Calculated properties

| formula | space group | case | theory | remark | result | measured |
|---|---|---|---|---|---|---|
| Ga4AlIn3As6Sb2 | Cm | - | HSE06 | doubtful: it includes the strain energy of another functional's geometry | enthalpy of formation -0.36 eV/atom | - |
| Ir2Rh | P-3m1, No. 164 | (10-11) surface plane, 11.0 Å slab | HISS | - | calculated band gap 0.00 eV | - |
| Ga3BN3P | P3m1, No. 156 | point defect B_P^{×}, simulation box of 32 atoms | r2SCAN+D4 | doubtful: the moment doesn't fit the electron count, so bands are partly filled on this k-mesh | calculated ε(lowest unoccupied) − ε(highest occupied) 0.000 eV | - |
| Ti8C2N | C2/m, No. 12 | (001) surface plane, 9.0 Å slab | PBEsol+DMFT | - | maximum dynamically screened moment of a d shell in the paramagnetic state 0.395 Bohr magnetons; max. d-shell μ_inst 1.623 Bohr magnetons; mass enhancement factor 1.283 | - |
| La2OSe2 | Cmc2_1, No. 36 | (110) surface plane, 16.1 Å slab | PBEsol+D3(BJ) | - | E_vac − E_VBM 4.67 eV | - |
| chromium phosphorus tetrasulfide | C2/m, No. 12 | - | LDA | - | mean atomic volume 18.7 A^3/atom | CrPS4 (C2): volume 20.16 Å³/atom (diffraction) |
| ZrMo4 | - | (100)-oriented film, ~7 Å thick ({210} of the parent cubic lattice) | PBEsol | - | WF 4.40 eV | - |
| VPd6Au2 | C2/m | - | r2SCAN | doubtful: it includes the strain energy of another functional's geometry | enthalpy of formation -0.17 eV/atom | - |
| Ru2Si | C2/m, No. 12 | (100) surface plane, 9.7 Å slab | MGGAC | - | calculated band gap 0.00 eV | - |
| Ba2AuN | R3m, No. 160 | (11-20) surface plane, 6.0 Å slab | PBEsol | - | γ_surf 0.50 J/m2 | - |
| PdIn | Pm-3m | Cd substituting for Pd, 1 in 16 | HSE06 | - | DOS within ~0.4 eV of E_F 0.272 states/eV per atom | - |
| Ca3LaAl8 | R3m, No. 160 | - | MACE-MPA-0 (machine-learned potential) | - | G_H 41.35 GPa; VRH Young's modulus 100.8 GPa; c11 113.6 GPa; c12 31.66 GPa; c13 32.41 GPa; c33 116.0 GPa | - |